## dhcp Al (P6_3/mmc, no. 194), ε_biax = +2.25% in the (0001) plane
DFT (r2SCAN) results
length of lattice vector a: 2.881 Å
lattice parameter c: 9.117 Å
D_calc: 2.734 g/cm3
mean nearest-neighbour (NN) spacing: 2.822 Å
smallest first-neighbour distance of aluminum: 2.822 Å
longest Al bond length in the first coordination shell: 2.881 Å
measured: unstrained Al (Fm-3m): density 2.699 g/cm³ (99.996% Al)

## HfS2 (Pca2_1, no. 29)
DFT-PBEsol results
elastic Debye temperature θD: 322.7 K

## Mn4Se3S (P-43m)
DFT (r2SCAN) results
remark: not the ground state; without LO-TO splitting
highest optical phonon frequency at Γ: 265 cm^-1

## C3H5NTe2 (P-1)
TASK results
remark: doubtful
harmonic mean of the directional hole effective masses: 2.248 m0

## Li3ScBi2 (P-3m1, no. 164)
SevenNet-0 (machine-learned potential) results
lowest zone-center optical phonon frequency (negative if imaginary): 62.18 cm^-1

## MgO2 (Pa-3, no. 205)
DFT (r2SCAN) results
remark: doubtful
harmonic mean of the directional hole effective masses: 3.829 m0

## Pb5GeO8 (P-1, no. 2), ε_biax = -2% in the (001) plane
hybrid DFT (HSE06) results
calculated E_gap: 3.39 eV

## wolframite-type NiMoO4, collinear up-up-down state
DFT (r2SCAN) results
largest local spin magnetic moment μ_spin: 1.573 Bohr magnetons
total energy relative to the ferromagnetically initialised calculation: -17.71 meV per Ni atom
measured: NiMoO4 (C2/m): ordered moment 1.45 μB (for Ni, 1.5 K, neutron powder diffraction)

## HfCo6Sn (P4/mmm)
DFT (r2SCAN) results
magnetization M: 1.03 Bohr magnetons per atom

## Zn2SeS (Pmc21)
evGW0@r2SCAN results
calculated E_gap: 3.19 eV

## AgCu2S2O10 (C2/m, no. 12), ε_[010] = -2%, uniaxial
LAK results
calculated E_gap: 0.00 eV

## Nb4GaC2P (P-6m2, no. 187)
optPBE-vdW results
reflectance at 589 nm: 52.02 %
optical constant n at 589 nm: 3.843
extinction coefficient k at 589 nm: 2.930
optical constant n at 193 nm: 2.034
extinction coefficient k at 193 nm: 2.661

## Eu2CN2Cl2 (C2/m)
DFT-PBEsol results
remark: doubtful
conduction-band effective mass: 1.12 m0

## InPd4BiSb2 (P1, no. 1)
PET-OMat-S (machine-learned potential) results
E_f: -0.41 eV per atom

## CePt2Zn3 (P6/mmm, no. 191), ε_biax = -2% in the (0001) plane
DFT (r2SCAN) results
density of states N(E) averaged over approximately EF ± 0.2 eV: 1.166 states/eV per atom
spin polarization ratio near the Fermi energy: 56.62 %
largest local spin magnetic moment μ_spin: 0.547 Bohr magnetons
strain energy: 7.760 meV/atom
half-trace of the in-plane stress tensor (compression negative): -3.591 GPa

## VPO5 (C2/c, no. 15)
hybrid DFT (HSE06) results
volume: 11.3 Å³ per atom
measured: VPO5 (Pnma): volume 11.87 Å³/atom (diffraction)